Calculated properties

According to LDA, Bi2S3 (space group R-3m) has an atomic volume of 24.4 Å³ per atom. In experiments on Bi2S3 (Pnma), the volume is 24.91 Å³/atom (diffraction).
According to MACE-MPA-0 (machine-learned potential), monoclinic Ta2VMn (space group No. 10) (-2% equibiaxial strain in (001)) has an atomic volume of 15.1 Å³ per atom.
According to CHGNet 0.3.0 (machine-learned potential), orthorhombic Li5CdAg6Sn4 (space group No. 42) (-3% [001] uniaxial strain) has an atomic volume of 18.8 Å³ per atom.
At the r²SCAN level, monoclinic ZrPd2NiGe4 (space group No. 6) (remark: doubtful: it relaxed to a cell whose proportions differ from the given one's by over 8%) shows an atomic volume of 16.8 Å³ per atom.